Calculated properties

[MACE-MPA-0 (machine-learned potential)] Re₂RuPtSi₂ in Pmn2₁, -0.8% biaxial strain in the (010) plane: cell volume per atom = 14 Å³/atom
[DFT (LDA)] TiMoN2 in P-3m1, +0.5% biaxial strain in the (0001) plane: cell volume per atom = 10 Å³/atom
[MACE-MPA-0 (machine-learned potential)] MgCuAl₄O₈ in F-43m, -2% uniaxial strain along [001]: cell volume per atom = 10 Å³/atom
[PET-OMAD-S+D3(BJ) (machine-learned potential)] SrPbHfTiO₆ in Pmmm, -3% biaxial strain in the (001) plane: cell volume per atom = 12 Å³/atom
[DFT-PBEsol] BaSrTi₂O₆ (BST 50/50) in P4/mmm, -1% biaxial strain in the (110) plane: cell volume per atom = 12 Å³/atom
[DFT-PBE] TaSiC₂ in P3m1, P3m1 order with 38% unlike pairs: cell volume per atom = 12 Å³/atom
[DFT-PBE] Ba₂ZrTiO₆ in P4/mmm: cell volume per atom = 14 Å³/atom
[MACE-MPA-0 (machine-learned potential)] HgZn3S2Se2 in Cm, -0.75% uniaxial strain along [100]: cell volume per atom = 23 Å³/atom
[MACE-MPA-0 (machine-learned potential)] In3AsSb2 in Imm2: cell volume per atom = 34 Å³/atom
[DFT-PBE] TiAl₃O₆ in R3: cell volume per atom = 9 Å³/atom
[rigid-ion Morse (force field)] CuAlTi2O6 in R3, +1.2% biaxial strain in the (0001) plane: cell volume per atom = 10 Å³/atom
[PET-OMat-S (machine-learned potential)] WO₃ (tungstic oxide) in P-42₁m, -2% biaxial strain in the (001) plane: cell volume per atom = 14 Å³/atom [lab value: unstrained WO3 (P21/c): volume = 13.22 Å³/atom (diffraction)]